Calculated properties

MoReS4 in P-6m2
functional: rev-vdW-DF2
net magnetic moment: 0.05 μB/atom

Cd₄SiS₆ in Cc
functional: SevenNet-l3i5 (machine-learned potential)
formation energy: -0.65 eV/atom

In₂AlAsSb₂ in I-4m2
functional: PET-MAD-S 1.6 (machine-learned potential)
bulk modulus: 49 GPa

potassium bismuth hafnium oxide KBiHf₂O₆ in Pmm2, +3% axial strain along [100] at fixed cross-section
functional: GGA-PBE
remark: doubtful
hole mass (harmonic mean over directions): 1.711 m_e

magnesium lead zirconium oxide Mg₂PbZrO₆ in Fm-3m
functional: HSE06@PBE
calculated smallest direct gap: 2.168 eV

PbSi₃C₂Ge₂ in P3m1
functional: MACE-MPA-0 (machine-learned potential)
remark: doubtful: it includes the strain energy of another functional's geometry
formation energy: 0.23 eV/atom

willemite-II Si₃N₄ in I-43d
functional: r2SCAN+D4
mean electron effective mass: 0.60 m_e
experiment: Si3N4 (amorphous): electron mass 0.5 m_e (film, approximate value)

barium titanium tin oxide Ba₂TiSnO₆ in Fm-3m, ε_biax = +1.6% in the (001) plane
functional: rigid-ion Morse (force field)
energy relative to the unstrained cell: 4.911 meV/atom
mean in-plane stress, positive in tension: 3.574 GPa

zinc indium sulfide Zn₂In₂S₅, free-standing 2D crystal, ε_biax = +2% in plane
functional: GGA-PBE
remark: doubtful
work function: 4.05 eV

beta-MnO₂ in P4₂/mnm, ε_biax = -2.4% in the (001) plane
functional: GGA-PBEsol
remark: doubtful: differences from other cells or methods may come from unequal k-meshes, smearings or other settings
largest spin moment on one atom: 2.107 μB
experiment: unstrained MnO2 (P42/mnm): ordered moment 2.34 μB (for Mn)

yttrium aluminum oxide YAlO₃ in R3m
functional: DFT-LDA
remark: doubtful: it includes the strain energy of another functional's geometry
formation energy: -2.99 eV/atom
experiment: YAlO3 (perovskite, Pnma): formation enthalpy -1813.4 kJ/mol (298 K)

lanthanum arsenide LaAs in P6₃/mmc, initially NiAs-type
functional: GGA-PBE
density: 5.790 g/cm³
mean distance to the nearest neighbour: 3.134 Å
lattice constant a: 4.317 Å
lattice constant c: 7.597 Å
shortest distance from La to another atom: 3.134 Å

GaAlNP in Pmm2, ε_biax = +1% in the (001) plane
functional: GGA-PBE
energy relative to the unstrained cell: 1.400 meV/atom
mean in-plane stress, positive in tension: 1.624 GPa

LiAgTa2O6 in R3
functional: GGA-PBEsol
remark: without LO-TO splitting
highest zone-center phonon frequency: 903 cm-1

rubidium indium titanium oxide RbInTi₂O₆ in I-42m, at 4 GPa
functional: PET-OMat-S (machine-learned potential)
volume: 11.7 Å³/atom

TiCr3Se6 in R3
functional: DFT-LDA
remark: doubtful: it includes the strain energy of another functional's geometry
formation energy: -0.63 eV/atom

AgHgAsS3 in Cc, -1% biaxial strain in the (001) plane
functional: PBE+D3
mean electron effective mass: 0.60 m_e

ruthenium manganese cobalt silicide RuMnCoSi in F-43m
functional: r²SCAN
volume: 11.9 Å³/atom

L12 ScPd₃, same cell size and shape as LuPd₃
functional: GGA-PBE
density of states within about 0.2 eV of the Fermi level: 0.636 states/eV per atom
mean Fermi velocity: 3.745 10⁵ m/s
shear modulus (Hill average): 49.81 GPa
Young's modulus (Hill average): 129.4 GPa
elastic constant C11: 151.7 GPa
elastic constant C12: 85.11 GPa

rhodium telluride RhTe₂ in Pnnm
functional: PET-OMat-S (machine-learned potential)
lowest optical phonon at the zone centre (negative if imaginary): 68.43 cm⁻¹

Ni-Pt-Al compound NiPtAl₅ in R3m
functional: PET-OMat-S (machine-learned potential)
elastic constant C44: 33.79 GPa
Poisson's ratio (Hill average): 0.362
longitudinal speed of sound in a polycrystal: 4.952 km/s
transverse speed of sound in a polycrystal: 2.302 km/s
elastic Debye temperature: 313.4 K

niobium molybdenum nitride NbMoN₂ in P-6m2, ε_biax = -2% in the (0001) plane
functional: SevenNet-0 (machine-learned potential)
energy relative to the unstrained cell: 13.84 meV/atom
mean in-plane stress, positive in tension: -10.73 GPa

CuHFCl in R3m, ε_biax = +1% in the (0001) plane
functional: r2SCAN+D4
calculated band gap: 1.43 eV

ZrSiC₂ in P3m1
functional: PBE0@PBE
calculated smallest direct gap: 2.614 eV

Hf3BC2 in I4/mmm
functional: rev-vdW-DF2
density of states within about 0.2 eV of the Fermi level: 0.272 states/eV per atom

TiGeO₄ in Cmmm
functional: HSE03
calculated smallest direct gap: 2.649 eV

Sc₂ZnGeO₆ in P-6m2
functional: MACE-MPA-0 (machine-learned potential)
bulk modulus: 134 GPa

rhombohedral BaTiO₃
functional: rigid-ion Morse (force field)
remark: doubtful; without LO-TO splitting
highest zone-center phonon frequency: 644 cm-1
experiment: highest zone-centre phonon 522 cm⁻¹ (single crystal, Raman scattering)

gallium scandium nitride GaSc₅N₆ in P-3m1
functional: GGA-PBE
remark: doubtful: the gap is so narrow that the bands may be inverted
hole mass (harmonic mean over directions): 0.595 m_e

ordered Mg₀.₇₅Zn₀.₂₅O in P4/mmm
functional: HSE06@PBE
calculated smallest direct gap: 4.962 eV

magnesium sulfide MgS in P6₃mc
functional: AM05
mean electron effective mass: 0.26 m_e

Nb2WVO8 in Cmm2, -4.5% biaxial strain in the (001) plane, other dimensions held
functional: HSEsol
largest spin moment on one atom: 1.982 μB